Calculated properties

* CaSc2Te3 (P-3m1): PBEsol volume 26.4 Å³/atom
* hexagonal diamond elemental silicon (P6_3/mmc), +0.75% biaxial strain parallel to (0001): rMS-RPBEl volume 20.7 Å³/atom; vs experimental value: unstrained Si (Fd-3m): volume = 20.02 Å³/atom (diffraction)
* orthorhombic silicon(IV) sulfide: rev-vdW-DF2 volume 24.1 Å³/atom; vs experimental value: volume = 24.65 Å³/atom (diffraction)
* Al4AsSb3 (P-4m2), uniaxially strained by +2% along [100]: TPSS volume 28.4 Å³/atom
* potassium metatantalate (R-3): r²SCAN volume 15.2 Å³/atom; vs experimental value: KTaO3 (Pm-3m): volume = 12.69 Å³/atom (298 K, diffraction)
* Ru7Co (Fm-3m): MACE-MPA-0 (machine-learned potential) volume 13.6 Å³/atom
* W5Nb3 (P-4m2): PET-MAD-S 1.6 (machine-learned potential) volume 17.0 Å³/atom
* Ti4S5Te3 (P3m1), uniaxially strained by +2.4% along [11-20]: HSE06+D3(BJ) volume 20.9 Å³/atom
* Ca2SeTe (R3m): r²SCAN volume 29.7 Å³/atom
* K2LiSb (R3m): r²SCAN (remark: doubtful: two programs disagree under PBEsol) volume 33.5 Å³/atom
* InGaY2N4 (R3m): PBEsol volume 15.6 Å³/atom
* MgV2O6 (C2/m), -1.2% uniaxial strain along [100]: PBEsol (remark: doubtful: a label or description may not fit the structure that was computed) volume 13.0 Å³/atom; vs experimental value: unstrained MgV2O6 (C2/m): volume = 11.28 Å³/atom (diffraction)
* NiZnGe (Pmmm): PBEsol volume 14.7 Å³/atom
* titanium digermanide (P6_222): r²SCAN volume 15.8 Å³/atom; vs experimental value: TiGe2 (Fddd): volume = 15.97 Å³/atom (diffraction)
* In4AlP4Bi (Imm2): GFN1-xTB (tight binding) volume 27.7 Å³/atom
* Ga3AlAsP3 (Pmm2): HISS+SOC volume 20.6 Å³/atom
* Sn2TiS3Se3 (P3m1), at 0.5 GPa: rVV10 volume 23.7 Å³/atom
* LiIn2SbS2 (I-4m2): GAM volume 28.3 Å³/atom
* Ru2GeSn (P4/mmm): optB86b-vdW volume 15.2 Å³/atom
* Ce3Tl3Se2STe3 (Cm): PBEsol volume 31.6 Å³/atom
* CsCl-type TiRu: r²SCAN volume 14.4 Å³/atom; vs experimental value: volume = 14.47 Å³/atom (diffraction)
* cubic perovskite caesium magnesium chloride, at a pressure of 4 GPa: BLYP volume 25.4 Å³/atom
* SrMgAu2Sn2 (P-3m1): optPBE-vdW volume 24.8 Å³/atom
* InGaYP3 (P6_3mc): PBEsol volume 25.2 Å³/atom
* TiAu4 (I4/m): AM05 volume 16.4 Å³/atom
* LaAuO3 (Ama2): MACE-MPA-0 (machine-learned potential) volume 15.6 Å³/atom; vs experimental value: LaAuO3 (Pbcm): volume = 15.02 Å³/atom (diffraction)
* silicon monotelluride (P6_3/mmc): rev-vdW-DF2 volume 25.1 Å³/atom
* HfZr3C2As2 (P3m1): MACE-MPA-0 (machine-learned potential) volume 16.4 Å³/atom
* Sr2AuAs (R-3m): PBEsol volume 30.7 Å³/atom
* Ba4Hf3O10 (I4/mmm): PBEsol volume 15.2 Å³/atom
* LiCuS (P6_3/mmc): HSE03 volume 14.9 Å³/atom
* Bi4S4ICl3 (P3m1): rVV10 volume 30.1 Å³/atom